* LaY4Au5, (110) film, about 10 Å thick: DFT-HSE06 calculated energy gap 0.00 eV
* monoclinic V₅Ru₂ intermetallic in C2/m, monoclinic, (0 0 1) face, film 13.1 angstroms in thickness: HISS calculated energy gap 0.00 eV
* Zr3Sn, (001) film, about 10 Å thick, with Pb for the outermost Sn: DFT-HSE06 calculated energy gap 0.00 eV
* rhombohedral SrAu₂Cu intermetallic in R3̄m, rhombohedral, (101̄0) face, film 10.2 angstroms in thickness: DFT-HSE06 calculated energy gap 0.00 eV
* trigonal potassium calcium bismuth iodide (KCaBiI₆) in P312, trigonal, (112̄0) face, film 7.9 angstroms in thickness: DFT-PBEsol calculated energy gap 2.30 eV
* hexagonal ordered Sn₀.₅Ge₀.₅(0001) slab in P6₃/mmc, hexagonal, 14.1 Å slab, dangling bonds saturated with H: HSEsol calculated energy gap 0.38 eV
* Ta6W5Ru in Immm: DFT-HSE06 calculated energy gap 0.00 eV
* orthorhombic mercury zinc sulfide (HgZn₂S₃) in Imm2, orthorhombic, (1 0 0) face, film 5.8 angstroms in thickness: DFT-r2SCAN calculated energy gap 2.15 eV
* monoclinic ScAsO₄ in P2₁/c, monoclinic: DFT-HSE06 calculated energy gap 3.80 eV
* triclinic InGa₂AlN₂P₂ in P1, triclinic: TM calculated energy gap 0.00 eV
* monoclinic WSnS₂Se₂ in Cm, monoclinic: r2SCAN-L calculated energy gap 0.00 eV
* In2Al2PSb2As in Cmm2: DFT-PBEsol calculated energy gap 0.24 eV
* monoclinic ordered Si₀.₅Ge₀.₁₂₅Sn₀.₃₇₅ in Cm, monoclinic: DFT-r2SCAN calculated energy gap 0.00 eV
* CsRbSb2S4 in C2, (100) surface, 7.9 Å film: DFT-PBEsol calculated energy gap 1.87 eV
* YbZnPb intermetallic, (10-10) film, approximately 8 Å thick, with Cd on the outermost Zn sites: HSE12 calculated energy gap 0.00 eV
* tetragonal barium gallium aluminum telluride (BaGaAlTe₄) in P4/nbm, tetragonal: HSE12 calculated energy gap 1.99 eV
* tetragonal strontium cobalt zinc phosphide (SrCoZnP) in P4/nmm, tetragonal, (1 0 1) face, film 3.5 angstroms in thickness: DFT-HSE06 calculated energy gap 0.00 eV
* hexagonal hafnium palladium silicide (HfPdSi) in P6̄2m, hexagonal: PBEsol+DMFT calculated energy gap 0.00 eV
* Mg5Y, (101) film, about 13 Å thick ({301} on the underlying tetragonal axes), with Ca for the outermost Mg: DFT-r2SCAN calculated energy gap 0.00 eV
* rhombohedral TiCo₃ intermetallic in R3̄m, rhombohedral, (0001) face, film 18.4 angstroms in thickness: DFT-r2SCAN (remark: doubtful) calculated energy gap 0.00 eV
* triclinic SiAsS in P1̄, triclinic: HSE03 calculated energy gap 1.81 eV
* orthorhombic KHS in Cmcm, orthorhombic: DFT-HSE06 calculated energy gap 4.28 eV
* rhombohedral Ga₄BP₅(112̄0) slab in R3m, rhombohedral, film 5.6 angstroms in thickness: DFT-PBEsol calculated energy gap 0.21 eV
* rhombohedral Co₃Cu intermetallic in R3̄m, rhombohedral, (112̄0) face, film 7.4 angstroms in thickness: HISS calculated energy gap 0.00 eV
* trigonal strontium iridium gallium oxide (SrIrGaO₆) in P312, trigonal, (112̄0) face, film 10.3 angstroms in thickness: DFT-HSE06 calculated energy gap 0.83 eV
* tetragonal MgPt₅Al₂ intermetallic in I4/mmm, tetragonal: DFT-HSE06 calculated energy gap 0.00 eV
* Ga5P2Sb3 in Imm2, (010) surface, 10.3 Å film: DFT-HSE06 calculated energy gap 0.97 eV [experimental value: GaP0.40Sb0.60 (alloy, zinc blende, F-43m): band gap = 1.04 eV (film, 300 K, spectroscopic ellipsometry)]
* orthorhombic Ti₈In₂N₄SeS in Imm2, orthorhombic: DFT-HSE06 calculated energy gap 0.00 eV
* monoclinic tantalum selenide (Ta₇Se₁₂) in C2/m, monoclinic: HISS calculated energy gap 0.00 eV
* orthorhombic Al₂GeO₅(0 0 1) slab in Cmcm, orthorhombic, film 14.2 angstroms in thickness: DFT-HSE06 calculated energy gap 5.40 eV
* MgGa2Te4 in I-42m, (101) surface, 5.4 Å film: DFT-r2SCAN calculated energy gap 1.61 eV
* cubic Sc₃Sn intermetallic in Pm3̄m, cubic, (1 1 1) face, film 5.1 angstroms in thickness: DFT (LDA) calculated energy gap 0.00 eV